Simulation summary

formula & space group & system & observed & theory & remark & result \\
\hline
langasite Ba₃Fe₃O₁₄Si₂Ta & - & - & - & DFT-PBEsol & not the ground state & largest atomic spin magnetic moment 3.694 Bohr magnetons \\
(10-10) FePt₅ surface & P-62m & 8.2 Å thick layer & - & DFT-HSE06 & - & mean density of states in a window of roughly ±0.2 eV centred on EF 0.456 states/eV per atom; DOS spin polarization near EF -52.51 %; largest atomic spin magnetic moment 3.793 Bohr magnetons \\
In6N2AsPSb2 & Cm & - & - & DFT-r2SCAN & - & volume per atom 25 Å3/atom \\
(100) CsCuF₃ surface & I4/mcm & 6.5 Å thick layer & - & PBEsol+DMFT & - & maximum PM-phase persistent d-shell moment 0.940 Bohr magnetons; maximum short-time (τ = 0) d-shell moment 0.976 Bohr magnetons \\
CaMnF6 & Fm-3m & - & - & MS-B86bl & doubtful & hole eff. mass (directional harmonic avg.) 5.830 m0 \\
(010) Al₅Ti surface & C2/m & 17.1 Å thick layer & - & rev-vdW-DF2 & - & mean density of states in a window of roughly ±0.2 eV centred on EF 0.590 states/eV per atom \\
Pd7Sn4Pb4 & Pm & - & - & DFT (LDA) & - & mean density of states in a window of roughly ±0.4 eV centred on EF 0.441 states/eV per atom \\
AsS₂Sb₂ & C2/m & substitutional Ga on the As site, 1/6 substitution & - & HLE17 & - & computed largest energy gap near the Fermi level 0.874 eV; computed gap between the highest occupied and lowest unoccupied levels 0.874 eV \\
FeGeOSe & Pca2₁ & two-dimensional (2D) nanosheet, 1L nanosheet & - & r2SCAN+rVV10 & not the ground state & largest atomic spin magnetic moment 3.396 Bohr magnetons \\
GeMgO₆Y₂ & R-3 & - & - & DFT-r2SCAN & - & ΔHf -3.1 eV/atom \\
Sr-åkermanite (Sr2MgSi2O7) & P-421m & Au substituting for Mg, 1 in 4 & undoped Sr2MgSi2O7 (P-421m): optical gap = 7.29 eV (powder, 10 K, host exciton peak in synchrotron VUV excitation spectrum) & GW (G0W0@r2SCAN) & doubtful & computed largest energy gap near the Fermi level 2.857 eV \\
FMnO₃Sr₂ & P4/nmm & - & - & HSE12s & not the ground state; doubtful & computed energy gap 1.8 eV \\